monoclinic Ba2YAg5Se6 in C2/m was studied in DFT (r2SCAN), where its formation energy equals -1.19 eV per atom.
Within r²SCAN+rVV10, a (211) slab of tetragonal Zr2Si (dizirconium silicide) in I4/mcm is found to have a work function of 4.08 eV.
Na2SiO3 in Cmc21 was studied in r²SCAN+rVV10, where its density equals 2.70 g/cm³, its energy above competing phases equals -48 meV/atom and its cohesive energy equals 5.19 eV/atom. As measured, it has a density of 2.61 g/cm³ (298 K).
Sr(N3)2 in Fddd was studied in DFT (r2SCAN), where its bulk modulus equals 42 GPa. Experiment gives Sr(N3)2 (Fddd) a bulk modulus of 49.1 GPa.
Within r²SCAN with independent particles and r²SCANh's gap, rhombohedral NaLuO2 in R-3m (gap: own, wavelength: 589, thickness: 500) is found to have a spread of the onset of absorption between polarisations of 0.12 eV, an absorption coefficient at 589 nm of 0.00 per μm, a limiting solar efficiency of a film 500 nm thick of 0.0 %, an electronic permittivity by independent particles of 3.39 and a Abbe number of 42.1.
Within r²SCAN+U, Tl2Ni3F8 in C2/m (remark: the magnetic order is undecided) is found to have a largest atomic moment of 1.74 μB, a magnetisation of 0.34 T and a lead of parallel spins over the best other order of 0.0 meV per magnetic atom.
Within phonons alone in r²SCAN, at 300 K, orthorhombic Ca3Pr3Si4 in Amm2 is found to have a mean free path of electrons at 300 K in r2SCAN of 4.4 nm.
tetragonal KNb7O9 in P4/mmm was studied in DFT (r2SCAN), where its net magnetic moment equals 0.00 μB per atom.
Within a calculation of effective masses (r²SCAN on HSE06's structure, without spin-orbit coupling), tetragonal Ba2HfO4 in I4/mmm is found to have a density-of-states mass of the electrons of 0.56 mₑ, a density-of-states mass of the holes of 4.95 mₑ, a mean hole mass of 1.80 mₑ, an electrons' least distance to the next band, among the states near their edge of 0.15 eV, an electron mass in the lightest direction of 0.49 mₑ and an electron mass in the heaviest direction of 0.78 mₑ.
Within TASK, trigonal ordered Ge0.5Si0.5O2 in P3121 is found to have a calculated excess of the least direct gap over the band gap in TASK of 0.09 eV.
Within HSE06, with r²SCAN's spin-orbit correction, pseudowollastonite-type SrGeO3 in C2/c is found to have a calculated band gap in the photodiode of 5.29 eV.
Within DFT (r2SCAN), the (111) surface of NaAlP2S6 in Fdd2 (remark: may be polar) is found to have a surface energy of 0.26 J/m².